Simulation summary

When a Zr atom occupying a Lu lattice site (Zr_Lu) in Ge1 Lu1 O6 Sc1 Ti1 in R3, #146 (1/4 substitution) is calculated with DFT (LDA), the lattice constant a is 5.274 Å, the lattice constant c is 14.74 Å, the mean distance from the doped site to its 6 nearest neighbours is 2.126 Å and the change in volume per atom is -0.432 %.

When Al substituting for Si (5-fold site) in LaIrSi3 in I4mm (6.67% Al) is calculated with DFT (PBEsol), the density of states within about 0.4 eV of the Fermi level is 0.314 states/eV per atom.

When the Ni-Zn-Ga-Bi compound NiZnGaBi in P3m1, #156 is calculated with SevenNet-l3i5 (machine-learned potential), the shear modulus (Hill average) is 13.07 GPa, the Young's modulus (Hill average) is 36.47 GPa, the elastic constant C11 is 77.62 GPa, the elastic constant C12 is 47.04 GPa, the elastic constant C13 is 49.76 GPa and the elastic constant C33 is 74.66 GPa.

We ran rigid-ion Morse (force field) on SnGeSi2O8 in Pmmm and found that its shear modulus (Hill average) is 133.6 GPa, its Young's modulus (Hill average) is 345.3 GPa, its highest zone-centre vibration of the computed cell is 998.6 cm⁻¹, its Poisson's ratio (Hill average) is 0.293, its longitudinal speed of sound in a polycrystal is 9.125 km/s and its transverse speed of sound in a polycrystal is 4.940 km/s.

We ran DFT (r2SCAN) on ordered BaZn0.5Cd0.5OSe in Pm, #6 and found that its mean electron effective mass is 0.35 electron masses.

We ran DFT (PBE) on a neutral Al antisite on the Sb site (Al_Sb) (next to 3 Al and 1 Ga) in ordered Ga0.5Al0.5Sb in R3m, #160 (28-atom cell, μi = μi(pure element)) and found that its formation energy is 2.2 eV.

We ran DFT (PBEsol) on a neutral Ti antisite on the In site (Ti_In) in indium titanium fluoride (InTiF4) in P-43m, #215 (24-atom host supercell) and found that its net spin moment of the cell is 7 μB.

We ran DFT (r2SCAN) on Al2Ga2AsPSb2 in Pm and found that its bulk modulus is 65 GPa.

When the (010) face of ordered In0.5Al0.5N in Pmc21, #26 (17.3 Å thick) is calculated with DFT (PBEsol), the ionization potential is 5.2 eV.

We ran DFT (PBE) on a neutral Pt vacancy defect (Vac_Pt) in L1₁-ordered PtCu (Pt-rich limit, 32-atom supercell) and found that its formation energy is 1.8 eV.

When TaNb2N5 in Cmc21 is calculated with MACE-MPA-0 (machine-learned potential), the shear modulus (Hill average) is 63.32 GPa, the Young's modulus (Hill average) is 171.7 GPa, the highest zone-centre vibration of the computed cell is 682.1 cm⁻¹, the energy of mixing from Ta3N5 and Nb3N5 in the Cmcm structure is 7.954 meV/atom, the Poisson's ratio (Hill average) is 0.356 and the longitudinal speed of sound in a polycrystal is 6.394 km/s.

When a Bi atom occupying a Zn lattice site (Bi_Zn) in ordered Mg0.6Zn0.4O in R-3m, #166 (1/14 substitution) is calculated with DFT (PBE) (remark: doubtful: it includes the strain energy of another functional's geometry), the substitution energy is 3.7 eV.

When a 2D form of copper tin oxide (CuSnO2) in P4mm, #99 (1 layer thick) is calculated with PBE+D3(BJ), the formation energy is -0.7 eV per atom.

When indium yttrium aluminum nitride (In2YAlN4) in P3m1, #156 (+1.5% biaxial strain in the (0001) plane, indexed on the ordered cell) is calculated with DFT (PBE), the lattice constant a is 3.580 Å and the lattice constant c is 11.17 Å.

We ran DFT (PBEsol) on the (010) face of palladium nickel germanide (PdNiGe2) in Pmc21, #26 (6.0 Å thick) and found that its density of states within about 0.2 eV of the Fermi level is 0.586 states/eV per atom.

When Mg1 Pb2 S1 Se2 in P-3m1, #164 is calculated with DFT (PBEsol), the theoretical widest gap near the Fermi level is 0.459 eV and the theoretical gap between filled and empty levels is 0.459 eV.

When a 2D form of Mo1 Se1 Te1 in R3m, #160 (1 layer thick) is calculated with DFT (LDA) (remark: doubtful), the ionization potential is 5.8 eV.

In the lab, W0.5Mo0.5SSe (alloy, P63/mmc) shows an optical gap of 1.74 eV (nanostructure, UV-Vis absorbance). We ran r2SCAN0 on ordered W0.5Mo0.5SSe in P3m1, #156 ((0001) biaxial strain, ε∥ = -1.5%) and found that its theoretical widest gap near the Fermi level is 2.146 eV and its theoretical gap between filled and empty levels is 2.146 eV.

We ran DFT (PBE) on the (010) face of Ge1 N2 O1 Si1 in Cm, #8 (6.0 Å thick) and found that its electron affinity is 4.9 eV.

When the (001) face of fcc lithium (6.5 Å thick) is calculated with WC (remark: doubtful: it includes the strain energy of another functional's geometry), the surface energy is 0.5 J/m².

When a neutral Ta vacancy defect (Vac_Ta) in C2 Si1 Ta1 in P63mc, #186 (32-atom cell, μi = μi(pure element)) is calculated with PET-OMat-S (machine-learned potential), the formation energy is 3.2 eV.

When an As atom occupying a Si lattice site (As_Si) (site 1 of 3) in ordered PtGe0.25Si0.75 in Pm, #6 (As doping level: 8.33%) is calculated with DFT (PBE), the lattice constant a is 5.723 Å, the lattice constant b is 3.672 Å, the lattice constant c is 6.064 Å, the mean distance from the doped site to its 8 nearest neighbours is 2.745 Å and the change in volume per atom is 1.125 %.

We ran revPBE on the (100) face of Co1 Ge1 Ir1 Si1 in P21, #4 (9.3 Å thick) (remark: doubtful: it includes the strain energy of another functional's geometry) and found that its surface energy is 1.4 J/m².

We ran DFT (PBEsol) on the (11-20) surface of TaW2C3 in P-6m2 (4.4 Å film) and found that its surface energy is 3.8 J/m².